Simulation summary

Formula; Space group; Case; Functional; Remark; ω_max(Γ) [cm-1]; measured
ZrHf₂SSe₅; Cm; -; rVV10; without LO-TO splitting; 278; -
CaCsSbCl₆; P312; -; PBEsol; without LO-TO splitting; 257; -
cubic Mg₂Si; -; -2% biaxial strain in the (111) plane; PBEsol; without LO-TO splitting; 308; unstrained Mg2Si (Fm-3m): highest zone-centre phonon = 266.9 cm⁻¹ (300 K, infrared-active TO mode)
SnB₂TiO₆; R3̄; +0.8% biaxial strain in the (11-20) plane; r2SCAN; without LO-TO splitting; 1218; -
Li₂SiF₆; P3̄1m; -; PBEsol; without LO-TO splitting; 693; -
Zr₂CaSeO₈; Cmmm; on the lattice of CaZr2TeO8; MACE-MPA-0 (machine-learned potential); without LO-TO splitting; 670; -
CuCaP; P6₃/mmc; -; HSE06; without LO-TO splitting; 293; -
zeta′-SnAu₅; -; +0.75% uniaxial strain along [0001]; r2SCAN; without LO-TO splitting; 129; -
NiSi; P4/nmm; -; HSEsol+SOC; without LO-TO splitting; 435; NiSi (Pnma): highest zone-centre phonon = 398 cm⁻¹ (film, Raman scattering at room temperature)
AuCaSb; P6₃mc; -1.2% uniaxial strain along [1-100]; PBEsol; without LO-TO splitting; 218; -
ScCsS₂; P6₃/mmc; -; r2SCAN; without LO-TO splitting; 363; -
InLaLi₂O₄; I4̄2m; -; r2SCAN+D3(BJ)-ATM; without LO-TO splitting; 550; -
NbBiBa₂O₆; R3̄; +1% biaxial strain in the (0001) plane; PBEsol; without LO-TO splitting; 728; -
cubic SrTiO3; Pm-3m; +3.38% shear strain between [110] and [001]; r2SCAN; without LO-TO splitting; 550; unstrained SrTiO3 (cubic perovskite, Pm-3m): highest zone-centre phonon = 544 cm⁻¹ (single crystal, 300 K, infrared ellipsometry)
CuIrMg₄; I422; at 2.5 GPa; r2SCAN; without LO-TO splitting; 315; -
GaMo₂C MAX phase; P6₃/mmc; +2% uniaxial strain along [1-100], other dimensions held; r2SCAN; without LO-TO splitting; 594; -
SnW₃S₆Se₂; P3m1; -; rVV10; without LO-TO splitting; 392; -
Be₂Ba₃As₄; C2/m; -; PET-MAD-S 1.6 (machine-learned potential); without LO-TO splitting; 440; -
TiRb₂Cl₂I₄; C2/m; -; r2SCAN; without LO-TO splitting; 350; -
W4Mo; Fmmm; +0.8% uniaxial strain along [010]; r2SCAN; without LO-TO splitting; 240; -
Sr₄As; Pm3̄m; -; SevenNet-0 (machine-learned potential); without LO-TO splitting; 134; -
AuPbSb; F-43m; -; HSE06; without LO-TO splitting; 84; -
CsNa4Cl5; Immm; -; r2SCAN; without LO-TO splitting; 230; -
C49 HfSi2; Cmcm; -; HSE06; without LO-TO splitting; 451; -
chalcopyrite AlAgS₂; I4̄2d; at 1 GPa; PBEsol; without LO-TO splitting; 443; -
CdNa₂KH₅; Immm; -; PET-OMat-S (machine-learned potential); without LO-TO splitting; 1263; -
Ga₂BiLaO₆; Imm2; on the lattice of LaBiAl2O6; PBEsol; without LO-TO splitting; 781; -
RuCuCaGe₂; I4̄m2; -; HISS; without LO-TO splitting; 253; -
PbZnAg₂Se₄; I4̄; -; PBEsol; without LO-TO splitting; 202; -
PbSr₃Se₄; P4/mmm; +1% biaxial strain in the (001) plane, other dimensions held; PBEsol; without LO-TO splitting; 157; -
ordered SnS₁.₅Se₀.₅; P1̄; +1.6% biaxial strain in the (100) plane, other dimensions held; r2SCAN+D3(BJ); without LO-TO splitting; 320; -
ordered IrBiSe₀.₇₅S₀.₂₅; R3; -; HSE06; without LO-TO splitting; 318; -